Computed values

Q: What does PBEsol give for Cs2SrV4O12 (space group P4/mmm) (at 1.5 GPa)?
A: The volume is 17.9 Å³ per atom.
As measured, Cs2SrV4O12 (P4/mmm) at ambient pressure has a volume of 18.40 Å³/atom (diffraction).

Q: What does PBEsol give for TiTaO₄ (space group Cmmm) (10 GPa)?
A: The volume is 10.7 Å³ per atom.

Q: What does PBE+D3(BJ) give for Bi3SbTe6 (space group Cm) (-2% biaxial strain in the (100) plane)?
A: The volume is 32.5 Å³ per atom.

Q: What does PBE give for Pt₄GeSi (space group Pmmn)?
A: The volume is 15.7 Å³ per atom.

Q: What does PBEsol give for In₅GaP₆ (space group P3m1) (uniaxially strained by +0.75% along [0001])?
A: The volume is 24.6 Å³ per atom.

Q: What does r2SCAN give for hexagonal-diamond Ge (space group P63/mmc)?
A: The volume is 22.9 Å³ per atom.
In the lab, Ge (Fd-3m) shows a volume of 22.63 Å³/atom (298 K, diffraction).

Q: What does PW91 give for CdHgSeTe (space group Pmm2)?
A: The volume is 33.1 Å³ per atom.

Q: What does PBE give for AuZnGaAs₂ (space group P2/m)?
A: The volume is 20.7 Å³ per atom.

Task: estimate the PBEsol result for IrBi2 (space group P21/c) (remark: doubtful).
Answer: volume 24.5 Å³ per atom

Q: What does LDA give for In2GaAlO6 (space group P-6m2)?
A: The volume is 10.9 Å³ per atom.

Q: What does LDA give for Mo₂VReS₈ (space group Pmm2) (ε_biax = +1% in the (010) plane)?
A: The volume is 16.5 Å³ per atom.

Task: estimate the GFN1-xTB (tight binding) result for zincblende gallium monophosphide (3 GPa).
Answer: volume 21.6 Å³ per atom
Experimentally, GaP (F-43m) at ambient pressure has a volume of 20.24 Å³/atom (diffraction).

Q: What does PET-OMat-S (machine-learned potential) give for AlGa₃O₆ (space group R3)?
A: The volume is 9.7 Å³ per atom.

Q: What does PBEsol give for CoNi3Si4 (space group Pmc21)?
A: The volume is 11.8 Å³ per atom.

Q: What does PBE give for ZrNb₂V₃N₆ (space group P3m1) (uniaxially strained by -1% along [0001])?
A: The volume is 9.9 Å³ per atom.

Q: What does PBE give for Sr2FeI6 (space group Fm-3m)?
A: The volume is 35.1 Å³ per atom.

Task: estimate the PBEsol result for rutile TiO2 (space group P42/mnm).
Answer: volume 10.4 Å³ per atom
As measured, TiO2 (P42/mnm) has a volume of 10.39 Å³/atom (diffraction).

Q: What does PET-OMat-S (machine-learned potential) give for Ag₃BO₃ (silver(I) orthoborate) (space group R32) (uniaxially strained by +2.4% along [0001])?
A: The volume is 14.1 Å³ per atom.
Experiment gives unstrained Ag3BO3 (R32) a volume of 13.59 Å³/atom (diffraction).

Q: What does PBE+D3(BJ) give for TaMoSe₃Te (space group P3m1)?
A: The volume is 21.6 Å³ per atom.

Task: estimate the LDA result for ZrSn₂GeSi₂N₈ (space group Pm) (uniaxially strained by -4.5% along [001]).
Answer: volume 13.3 Å³ per atom

Task: estimate the LDA result for willemite-II Si3N4 (space group I-43d) (-1% biaxial strain in the (001) plane).
Answer: volume 9.4 Å³ per atom
Experimentally, unstrained Si3N4 (P63/m) has a volume of 10.39 Å³/atom (150 K, diffraction).

Q: What does PBE+U give for Li₂CoCrF₇ (space group C2/m)?
A: The volume is 12.1 Å³ per atom.

Q: What does optB88-vdW give for 3R-molybdenum(IV) telluride?
A: The volume is 27.5 Å³ per atom.
When MoTe2 (P63/mmc) is measured, the volume is 24.96 Å³/atom (diffraction).

Task: estimate the PBE result for Ge₅STe₄ (space group I4/mmm).
Answer: volume 25.9 Å³ per atom